DFT results

[DFT-HSE06] AgCu5 [Cmmm]: volume = 13.0 Å³ per atom
[DFT-r2SCAN] Ga2Fe6C [P4/mmm]: volume = 11.5 Å³ per atom
[DFT-PBEsol] Ga2S2Te [I4_1md], under uniaxial strain of +3% in the [100] direction: static dielectric constant = 9.5
[MACE-MPA-0 (machine-learned potential)] Nd2PSb [P4/mmm] (remark: not the ground state): shear modulus (Hill average) = 43.83 GPa, Young's modulus (Hill average) = 106.5 GPa, elastic constant C11 = 116.3 GPa, elastic constant C12 = 51.75 GPa, elastic constant C13 = 17.37 GPa, elastic constant C33 = 154.3 GPa
[DFT-r2SCAN] Cd3Te2Se [Cmc21]: volume = 33.0 Å³ per atom
[MACE-MPA-0 (machine-learned potential)] PtNiCu2 [P4/mmm]: elastic constant C44 = 95.72 GPa, Poisson's ratio (Hill average) = 0.333, longitudinal speed of sound in a polycrystal = 4.455 km/s, transverse speed of sound in a polycrystal = 2.230 km/s, elastic Debye temperature = 319.2 K
[DFT (LDA)] AgSc5S8 [F-43m]: mean electron effective mass = 0.57 electron masses
[PET-MAD-S 1.6 (machine-learned potential)] Al2GaInP4 [I-4]: formation energy = -0.58 eV per atom
[DFT-PBEsol] Mg2Cd2SeTe3 [R3m]: hole mass (harmonic mean over directions) = 0.268 m_e, shear modulus (Hill average) = 13.34 GPa, Young's modulus (Hill average) = 36.06 GPa, elastic constant C11 = 62.61 GPa, elastic constant C12 = 31.62 GPa
[Stillinger-Weber (force field)] Zn2Hg2CdTe5 [R3m]: lowest optical phonon at the zone centre (negative if imaginary) = 23.09 cm⁻¹
[DFT-PBEsol] ScPdAg [P63/mmc]: bulk modulus = 119 GPa
[DFT-r2SCAN] TaLa2NaS4O2 [P1]: static dielectric constant = 25.5
[DFT (LDA)] MgRbAs3O6 [R3]: volume = 17.4 Å³ per atom
[DFT-PBEsol] ZnCdMgSe2S [P1]: mean electron effective mass = 0.14 electron masses
[DFT (LDA)] Fe4TiSc [F-43m] (remark: doubtful): theoretical band gap = 0.00 eV
[DFT-PBEsol] Pt2AuZn3 [P4/mmm], at 3 GPa: lowest optical phonon at the zone centre (negative if imaginary) = 50.05 cm⁻¹
[rVV10] VNb6TaSe4 [I4mm]: volume = 19.5 Å³ per atom
[DFT-PBEsol] Y2CdSiO6 [R-3]: volume = 11.6 Å³ per atom
[optB88-vdW] VCu2CsS4 [Ama2]: mean electron effective mass = 3.44 electron masses
[optB86b-vdW] RbO3 [P2_1]: density of states within about 0.2 eV of the Fermi level = 0.883 states/eV per atom
[PBE0-1/3] AlB2P3 [P3m1], at a pressure of 12 GPa: volume = 13.1 Å³ per atom
[DFT (LDA)] Ta2WTi [Fm-3m]: volume = 16.3 Å³ per atom
[r2SCAN+rVV10] GeSb2Te4 [R3m], -2% biaxial strain in the (0001) plane (remark: without LO-TO splitting): highest zone-center phonon frequency = 195 cm⁻¹ [experiment: GeSb2Te4 (alloy, R-3m): highest zone-centre phonon 172.5 cm⁻¹ (film, Raman scattering at 633 nm)]
[DFT-HSE06] AlBAsSb [R3m], at a pressure of 2 GPa: theoretical band gap = 0.00 eV